DFT results

Within revPBE, 1T-ZrS2 (P-3m1, No. 164) (remark: it relaxed far from the starting structure) is found to have a static permittivity of 28.0. As measured, it has a static permittivity of 34.5 (in the basal plane, infrared reflectivity).
Within HSE06+D3, Ca2AlNbO6 (P21/c) is found to have a static permittivity of 21.5. In experiments on it, the static permittivity is 30 (dielectric resonator).
Within r2SCAN0, wurtzite BeO (P63mc) is found to have a static permittivity of 6.7. Measurements on it find a static permittivity of 6.7 (at 1 GHz).
Within PBE+D3, CuB2O4 (I-42d) is found to have a static permittivity of 7.7. When CuB2O4 (I-42d) is measured, the static permittivity is 5.3 (tetragonal, ceramic, 293 K, terahertz time domain spectroscopy).
BIBO (BiB3O6) was studied in B3LYP (remark: it relaxed far from the starting structure), where its static permittivity equals 7.8. Experimentally, it has a static permittivity of 12 (α, single crystal, 298 K, eps11 component, constant stress, impedance method).
Within PBE0, CaV2O6 (C2/m, No. 12) (remark: it relaxed far from the starting structure) is found to have a static permittivity of 9.9. In experiments on it, the static permittivity is 10.2 (ceramic, microwave frequency).
Within DFT-r2SCAN, tetragonal spinel LiZnNbO4 (P4322) is found to have a static permittivity of 15.9. In experiments on LiZnNbO4 (P4322), the static permittivity is 15.6 (powder, microwave dielectric measurement).
Within PBE0, orthorhombic YFeO3 is found to have a static permittivity of 26.4.
Within r2SCAN+D4, scheelite CaWO4 is found to have a static permittivity of 10.3. When it is measured, the static permittivity is 10 (ceramic, microwave frequency, sintered 1150 C).
Mg3(BO3)2 (Pnnm, No. 58) was studied in r2SCAN+D4, where its static permittivity equals 7.0. When Mg3(BO3)2 (Pnnm) is measured, the static permittivity is 7.2 (ceramic, at 16 GHz).
Within DFT (LDA), B1 LiCl is found to have a static permittivity of 10.4. In the lab, it shows a static permittivity of 11.05 (static).
rutile MgF2 was studied in DFT (LDA), where its static permittivity equals 5.2. In the lab, it shows a static permittivity of 5.5.
KI (Fm-3m) was studied in PBE+D3, where its static permittivity equals 5.1. As measured, it has a static permittivity of 4.94 (at 1 MHz).
MnWO4 (P2/c) was studied in HSEsol, where its static permittivity equals 15.1. Measurements on it find a static permittivity of 14.3 (298 K, eps22 component, 5-500 kHz).
Sr(N3)2 (Fddd) was studied in PBE0, where its static permittivity equals 6.6. In the lab, it shows a static permittivity of 8.3.
Within r2SCAN0, langasite-type Sr3Ga3TaSi2O14 is found to have a static permittivity of 12.6. In experiments on Sr3Ga3TaSi2O14 (P321), the static permittivity is 17.9 (Ca3Ga2Ge4O14 type, single crystal, along c).